Calculated properties

r²SCAN run on cubic Laves phase LuAl2 finished: formation enthalpy = -0.6 eV/atom
MACE-MPA-0 (machine-learned potential) run on thorium diantimonide [P4/nmm] finished: formation enthalpy = -0.8 eV/atom
r²SCAN run on perovskite potassium magnesium fluoride finished: formation enthalpy = -3.6 eV/atom
MACE-MPA-0 (machine-learned potential) run on GeS2O6 [P21/c] finished: formation enthalpy = -1.4 eV/atom
PBE+D3(BJ) run on Hg2PCl [R3m] finished: formation enthalpy = -0.1 eV/atom
LDA run on Pb2TiMnO6 [P4/mmm] finished: formation enthalpy = -2.1 eV/atom
PET-OMat-S (machine-learned potential) run on cesium lead iodide [P4/mbm] finished: formation enthalpy = -1.2 eV/atom [observed: CsPbI3 (Pnma): formation enthalpy = -538.9 kJ/mol, or -1.117 eV/atom (solution calorimetry in DMSO)]
r²SCAN run on Co4Cu3Al7 [P3m1] (remark: doubtful: it includes the strain energy of another functional's geometry) finished: formation enthalpy = -0.1 eV/atom
r²SCAN run on GePS3 [Pc] (remark: doubtful: it includes the strain energy of another functional's geometry) finished: formation enthalpy = -0.3 eV/atom
PET-OMat-S+D3(BJ) (machine-learned potential) run on Li3InN2 [I41/amd] finished: formation enthalpy = -0.3 eV/atom
LDA run on cubic hafnium oxide finished: formation enthalpy = -4.0 eV/atom [observed: HfO2 (phase not stated): formation enthalpy = -273.6 kcal/mol (298.15 K, combustion calorimetry)]
PBEsol run on In4Ga2P3As3 [Cm] finished: formation enthalpy = -0.2 eV/atom
PBEsol run on GeSb2SeTe3 [Imm2] finished: formation enthalpy = 0.0 eV/atom
r²SCAN+rVV10 run on Ba3SrO4 [Pm-3m] finished: formation enthalpy = -2.8 eV/atom
r²SCAN run on HfTiSSe3 [P3m1] (remark: doubtful: it includes the strain energy of another functional's geometry) finished: formation enthalpy = -1.4 eV/atom
r²SCAN run on Zn3SSeTe [P3m1] finished: formation enthalpy = -0.4 eV/atom
r²SCAN+D3(BJ) run on Na2KTe3 [P-62m] (remark: doubtful: it includes the strain energy of another functional's geometry) finished: formation enthalpy = -0.9 eV/atom
PW91 run on Nb2CN [P-3m1], P-3m1 order with 8% unlike pairs (remark: doubtful: it includes the strain energy of another functional's geometry) finished: formation enthalpy = -1.0 eV/atom
r²SCAN run on SnO2 [P3121] finished: formation enthalpy = -1.5 eV/atom [observed: SnO2 (tetragonal, P42/mnm): formation enthalpy = -580.7 kJ/mol (298 K)]
LAK run on Sc5N3P2 [R-3m] (remark: doubtful: it includes the strain energy of another functional's geometry) finished: formation enthalpy = -1.7 eV/atom
PET-OMat-S+D3(BJ) (machine-learned potential) run on Cu2PbTiSe4 [I-4] finished: formation enthalpy = -0.4 eV/atom
PET-OMAD-S (machine-learned potential) run on Sn3Si3C4Ge2 [P3m1] (remark: doubtful: it includes the strain energy of another functional's geometry) finished: formation enthalpy = 0.3 eV/atom
PBE run on Cd4Pb2S3Se3 [P3m1] (remark: doubtful: it includes the strain energy of another functional's geometry) finished: formation enthalpy = -0.5 eV/atom
r²SCAN run on NbW3Se8 [P-6m2] (remark: doubtful: it includes the strain energy of another functional's geometry) finished: formation enthalpy = -0.7 eV/atom
LDA run on Sb4Se3Te3 [Pm] (remark: doubtful: it includes the strain energy of another functional's geometry) finished: formation enthalpy = -0.1 eV/atom
PET-OMat-S+D3(BJ) (machine-learned potential) run on Zn7S5Se2 [R3m] finished: formation enthalpy = -0.8 eV/atom
PBE run on MnVAlSn2 [Cmce] finished: formation enthalpy = -0.1 eV/atom
PBE run on Zr2Si3C2Ge3 [R3m] finished: formation enthalpy = 0.2 eV/atom
PBE run on YMnAu2Sn [P42/mnm] finished: formation enthalpy = -0.4 eV/atom
PBEsol run on Pb2TiTaO6 [P4/mmm] finished: formation enthalpy = -2.3 eV/atom
PBE+D3(BJ) run on alpha-quartz silica (remark: doubtful: it includes the strain energy of another functional's geometry) finished: formation enthalpy = -2.8 eV/atom [observed: formation enthalpy = -910.86 kJ/mol (trigonal, 298 K)]
PET-OMAD-S (machine-learned potential) run on CuZn [P4/mmm] finished: formation enthalpy = -0.1 eV/atom [observed: CuZn (Pm-3m): formation enthalpy = -23.9 kJ/mol]